First-principles data

* VFe2Pd intermetallic (space group P4/mmm): r2SCAN absorption of a small sphere in water (400 to 700 nm) 8.8 μm²/μm³, absorption of a small sphere in water (700 to 1350 nm) 3.5 μm²/μm³
* iron (space group P63/mmc): r2SCAN formation energy 0.13 eV/atom
* Zr6RhBi intermetallic (space group Pm-3): r2SCAN electrons per atom (filled shells, Bi 6p) 3.5, band centre from the Fermi level (filled shells, Bi 6p) -3.82 eV
* rubidium calcium gallium fluoride (RbCaGaF6) (space group Imma): r2SCAN electrons per atom (filled shells, Rb 4p) 6.0, band centre from the valence band top (filled shells, Rb 4p) -6.46 eV, electrons per atom (filled shells, Ga 4s) 0.4, band centre from the valence band top (filled shells, Ga 4s) -5.05 eV, electrons per atom (filled shells, Ga 4p) 0.6, band centre from the valence band top (filled shells, Ga 4p) -3.04 eV
* scandium tin nitride (Sc2SnN) (space group R-3m): r2SCAN field gradient Vzz (Sc) 1.03 ×10²¹ V/m², field gradient's asymmetry (Sc) 0.00, quadrupole coupling size (Sc) 5.50 MHz, highest NQR line (Sc) 1.18 MHz, field gradient Vzz (Sn) -34.0 ×10²¹ V/m², field gradient's asymmetry (Sn) 0.00
* ScCoRhIn intermetallic (space group F-43m): r2SCAN plasma frequency 2.81 eV, rms Fermi velocity 4.03 ×10⁵ m/s, resistivity times mean free path 26.8 ×10⁻¹⁶ Ω m²
* monoclinic potassium chlorate: HSE06 theoretical band gap 7.18 eV; vs expt.: band gap 8.0 eV (reflection and photoemission yield spectra)
* TlCaPuBr6 (space group P-31c): r2SCAN+U formation energy -1.88 eV/atom
* potassium gallium selenide (KGaSe2) (space group C2/c): r2SCAN+rVV10 hole mass (along a) 1.1 m_e, hole mass (along b) 1.1 m_e
* europium gallium bromide (EuGa2Br8) (space group C2/m): r2SCAN+rVV10 electron mass (at 10° from the normal to the bc plane) 0.32 m_e, electron mass (at 10° from c) 0.54 m_e, electron mass (along b) 0.58 m_e
* La3NiC4 (space group C2/m): r2SCAN states at the Fermi level 0.54 per eV per atom
* ScIrBi (space group F-43m): r2SCAN colour CIELAB (L*) 70, colour CIELAB (a*) -4, colour CIELAB (b*) 0.00, colour CIELAB (C*) 4
* neodymium uranium sulfide (Nd2US5) (space group Pnma): r2SCAN electron density of states mass 0.48 m_e, effective density of conduction states at 300 K 8.3e+18 per cm³, distance to the next conduction band of its spin 0.14 eV, distance to the conduction bottom of the other spin 0.33 eV, hole mass 3.0 m_e, hole density of states mass 2.4 m_e
* copper gold zinc germanide (CuAu4Zn2Ge) (space group R-3m): r2SCAN absorption of a small sphere in water (400 to 700 nm) 13 μm²/μm³, absorption of a small sphere in water (700 to 1350 nm) 3.1 μm²/μm³
* RbGeH3 (space group P21/m): r2SCAN electrons per atom (filled shells, Rb 4p) 6.0, band centre from the valence band top (filled shells, Rb 4p) -10.96 eV, electrons per atom (filled shells, Ge 4s) 1.5, band centre from the valence band top (filled shells, Ge 4s) -7.00 eV, electrons per atom (filled shells, Ge 4p) 2.8, band centre from the valence band top (filled shells, Ge 4p) -2.24 eV
* BaCa2LaPt intermetallic (space group P4/mmm): r2SCAN nearest neighbours (La–Pt) 2.82 Å, nearest neighbours (Ca–Pt) 2.94 Å, nearest neighbours (Ba–Ca) 4.07 Å